DFT results

compound	symmetry	case	theory	remark	result	experimental value
Ba2Ag3Ga	Pmm2, no. 25	-	HSE06	-	bulk modulus B 31 GPa	-
Sr3ZnO4	Cmmm	-	rigid-ion Morse (force field)	doubtful: it relaxed to a cell whose proportions differ from the given one's by over 8%	volume 15.2 Å³/atom	-
LaIr5Al2	I4/mmm, no. 139	-	r²SCAN	-	density of states within about 0.2 eV of the Fermi energy 0.502 states/eV per atom	-
ordered Sn0.375Ge0.625	P-43m, no. 215	-	PET-MAD-S 1.6 (machine-learned potential)	-	enthalpy of mixing ΔH_mix with respect to pure Fd-3m germanium and Fd-3m tin 36.26 meV atom⁻¹	-
BaTiAs2O8	P-3m1	-	r²SCAN	-	formation energy -2.25 eV per atom	-
Pt2In2B	Immm, no. 71	-	PET-MAD-S 1.6 (machine-learned potential)	-	volume 16.5 Å³/atom	-
NbS	P6_3/mmc, no. 194	input structure: wurtzite (B4)	PBEsol	-	volume 18.4 Å³/atom	volume 15.42 Å³/atom (diffraction)
Ca3La3Rh3Pd2Pt	C2	-	r²SCAN	-	density of states within about 0.4 eV of the Fermi energy 0.342 states/eV per atom; Γ-point frequency of the computational cell's topmost phonon branch 190.9 cm-1; mixing energy relative to CaLaRhPt and CaLaRhPd in the Amm2 structure -1.260 meV atom⁻¹	-
Ga7P2As5	R3m, no. 160	-	r²SCAN	-	cell parameter a 3.963 angstrom; unit-cell edge length c 67.95 angstrom; ρ_calc 4.983 g/cc; average nearest-neighbor distance 2.411 angstrom	-
ordered Al1.5In0.5S3	Cm, no. 8	-	r2SCAN+D4	-	calculated VBM–CBM gap 2.84 eV	-
AgAl7	Cmmm	on the lattice of CuAl7	PBEsol	-	density of states within about 0.2 eV of the Fermi energy 0.329 states/eV per atom	-
Ag4SrP2	R-3m, no. 166	-	r²SCAN	-	density of states within about 0.2 eV of the Fermi energy 0.070 states/eV per atom	-
BaLaZn2In2	P-3m1	-	HSE06	-	density of states within about 0.4 eV of the Fermi energy 0.359 states/eV per atom; G_VRH 27.55 GPa; E_Hill 67.25 GPa; Γ-point frequency of the computational cell's topmost phonon branch 161.7 cm-1; Hill-averaged Poisson ratio 0.221; isotropic aggregate VP 3.555 km/s	-
Ag2CdSnS2Se2	Fmm2, no. 42	-	PET-OMAD-S (machine-learned potential)	-	lowest q = 0 optical phonon frequency ν_opt (minus sign if imaginary) 32.70 cm-1; lattice thermal conductivity at room temperature, averaged over x, y and z 0.825 W/(m K); directionally averaged lattice thermal conductivity at room temperature without isotope scattering 0.827 W/(m K)	-
YTi2Rh3	P4/mmm, no. 123	-	r²SCAN	-	volume 16.5 Å³/atom	-
TaCo2Al3	P4/mmm, no. 123	-	PBEsol+DMFT	-	largest lasting magnetic moment of any d shell in the paramagnetic regime 0.197 μB; largest equal-time local magnetic moment of any d shell 1.318 μB; quasiparticle mass enhancement factor m*/mb 1.351	-
Li3Cr2MoO6	C2/m, no. 12	-	r²SCAN	doubtful	magnetic moment 0.25 Bohr magnetons per atom	-
La2ZnPtO6	R-3, no. 148	-	PBEsol	-	formation energy -2.27 eV per atom	-
Na2MgSiTe4	I-42m, no. 121	using the Na2MgSiSe4 cell parameters	HSE06	-	calculated VBM–CBM gap 1.08 eV	-
HfNiSi4	R-3m	-	PET-OMat-S (machine-learned potential)	-	formation energy -0.35 eV per atom	-
Cu2CdSiO4	C2/m, no. 12	-	BEEF-vdW	-	me* 0.46 m_0	-
BaBi2S2O4	C2, no. 5	-	LDA	-	formation energy -1.29 eV per atom	-
SrSnP2O8	C2/m	-	GW (G₀W₀@r2SCAN)	-	calculated smallest direct gap 7.085 eV	-
FrKBr2	R-3m	-	PET-MAD-S 1.6+D3(BJ) (machine-learned potential)	-	C44 9.59 GPa; Hill-averaged Poisson ratio 0.265; isotropic aggregate VP 2.303 km/s; polycrystalline transverse sound velocity 1.302 km/s; θD from the mean sound velocity 123.5 K	-
Pb4Se3S	Cm	on the lattice of Sn4Se3S	r²SCAN	-	lowest q = 0 optical phonon frequency ν_opt (minus sign if imaginary) 12.13 cm-1	-
ilmenite-type CaPbO3	R-3	-	PBEsol	-	bulk modulus B 113 GPa	-
YHSe2	P2_1/m, no. 11	-	PET-OMAD-S+D3(BJ) (machine-learned potential)	-	formation energy -1.15 eV per atom	-
PbCd2Se3	Imm2	-	PBEsol	-	formation energy -0.45 eV per atom	-
KMgAsCl6	P312, no. 149	-	LMBJ	doubtful	me* 3.28 m_0	-
ordered Ba2Sb0.75As0.25	Amm2, no. 38	-	PBEsol	-	volume 39.7 Å³/atom	-
CsWBr6	R-3m, no. 166	(0001)-plane biaxial strain: +3%	mBEEF	-	volume 38.6 Å³/atom	-
La2S2Te	Immm	-	PBEsol	-	average electronic part of the relative permittivity 6.310; directionally averaged long-wavelength refractive index 2.512	-